Simulation summary

formula; symmetry; system; theory; remark; result; expt.
GeSc2Se4; I-4m2; -; MACE-MPA-0 (machine-learned potential); without LO-TO splitting; top zone-centre optical mode 216 cm⁻¹; -
MoTiN2; P-3m1; -; PBEsol; doubtful; ⟨vF⟩ 3.427 10⁵ m/s; -
ZrHfCa2O6; P4/mmm; -; PBEsol; -; calculated direct gap Eg,dir 3.670 eV; -
AlBNAs; Pmm2; at a pressure of 4 GPa; PBEsol; -; cell volume per atom 11.8 Å^3/atom; -
NbZr3Si4; Pmmm; -; PET-OMat-S (machine-learned potential); without LO-TO splitting; top zone-centre optical mode 365 cm⁻¹; -
germanium monoselenide (GeSe); -; sheet; HSE06; -; calculated direct gap Eg,dir 1.257 eV; -
Pt3IrGe4; Pm; -; PBEsol; -; electronic DOS in a window of about ±0.2 eV centered on the Fermi energy 0.284 states/eV per atom; -
TiGeSi; Fdd2; at a pressure of 1.5 GPa; CHGNet 0.3.0 (machine-learned potential); -; cell volume per atom 15.0 Å^3/atom; -
CsPbI3; I4/mcm; -; PBE+D3; -; me* 0.18 mₑ; -
Ga2BaAs2; P2_1/c; -; PBEsol; -; "lattice parameter a 7.446 Å; lattice parameter b 9.862 Å; cell length c 7.623 Å; density ρ 5.610 g/cm³; mean NN distance 2.655 Å; β angle of the conventional unit cell 115.5 °"; "a = 7.495 Å (single crystal, single-crystal X-ray diffraction, on the paper's own axes); Ga2BaAs2 (phase not stated): density = 5.53 g/cm³ (200 K, calculated from X-ray cell)"
aluminium tantalate (AlTaO4); Cmmm; -; SevenNet-l3i5 (machine-learned potential); -; ΔHf -2.87 eV atom⁻¹; -
FeMnB8; P2/m; -; revPBE; doubtful; "electronic DOS in a window of about ±0.2 eV centered on the Fermi energy 0.195 states/eV per atom; spin polarization near the Fermi level -10.77 %"; -
spinel CdAl2O4; Fd-3m; -; PBEsol+D3(BJ); -; calculated direct gap Eg,dir 2.709 eV; -
ZrAl2PbO6; P4/mmm; at a pressure of 8 GPa; PBEsol; -; cell volume per atom 9.8 Å^3/atom; -
GaYSb2; C222_1; -; r²SCAN; doubtful; electronic DOS in a window of about ±0.2 eV centered on the Fermi energy 0.172 states/eV per atom; -
NbMoN2; P3m1; +0.75% shear strain between [1-100] and [0001]; revTPSS; -; electronic DOS in a window of about ±0.2 eV centered on the Fermi energy 0.322 states/eV per atom; -